Calculated properties

Formula  Symmetry  lab value  Theory  Remark  Magnetic moment [μ_B/atom]
AgCd3InS5  P1, No. 1  -  r2SCAN+rVV10  -  0.00
NiTi6N4  I4/mmm  -  r²SCAN  -  0.00
A-site-ordered spinel CuGaCr4S8  -  -  r²SCAN  -  0.00
Hf9W4Fe  P63/mmc, No. 194  -  r²SCAN  the magnetic order is undecided  0.00
ThZr7O8Se8  R3  -  r2SCANh  -  0.00
TlBa7(O2)8  Fmm2  -  PBE0  -  0.04
LuCoSn  Pnma, No. 62  -  r2SCAN+rVV10  -  0.00
Na2TaNiSe4  C2/c, No. 15  -  r2SCAN+rVV10  -  0.00
GdMoB4  Pbam, No. 55  -  r²SCAN  the magnetic order is undecided  1.17
BaV2O6  C222  -  HSEsol  -  0.00
Fe8Al2Si  R-3m, No. 166  -  r²SCAN  -  1.70
In5Bi2  C2/m, No. 12  -  r2SCAN+rVV10  -  0.00
Rh2Pt7  P-31m, No. 162  -  r²SCAN  -  0.55
Y3IrO  Cmcm, No. 63  -  r2SCAN+rVV10  -  0.00
C5H7ON3S·3H2O  P-1, No. 2  -  r2SCAN+rVV10  -  0.00
La2NiSb  Pnma, No. 62  -  r2SCAN+rVV10  -  0.00
Ca3Pt2  R-3, No. 148  -  r2SCAN+rVV10  -  0.00
Sc4In2N  I4/mmm, No. 139  -  r2SCAN+rVV10  -  0.00
Tl2Re3Se6  C2/c  -  r2SCAN+rVV10  -  0.00
HfZr2Ge2  P4/mbm, No. 127  -  r²SCAN  -  0.00
Hg2CdS3  Cc, No. 9  -  r2SCAN+rVV10  -  0.00
SrBe2N2  I4/mcm  -  r2SCAN+rVV10  -  0.00
Mg2CdZnSe4  I-42m  -  r2SCAN+rVV10  -  0.00
Na6LiBa2  P-3m1, No. 164  -  r2SCAN+rVV10  -  0.00
ThNb2N4  Cmcm  -  r²SCAN  -  0.00
NaGe3SbTe5  Cm  -  r2SCAN+rVV10  -  0.00
hafnium tritelluride  P21/m, No. 11  -  optB86b-vdW  -  0.00
Mn2CoB2  Cmmm, No. 65  -  r²SCAN  -  1.39
AgHg2GaS4  I-42m, No. 121  -  HSE06  -  0.00
SmSI  R-3m, No. 166  -  optB86b-vdW  4f moments left out  0.00
cubic Laves phase GdNi2  -  saturation moment per atom 2.307 μB (magnetization)  r²SCAN  -  2.35
Y4BeBr5  C2/m, No. 12  -  r²SCAN  -  0.00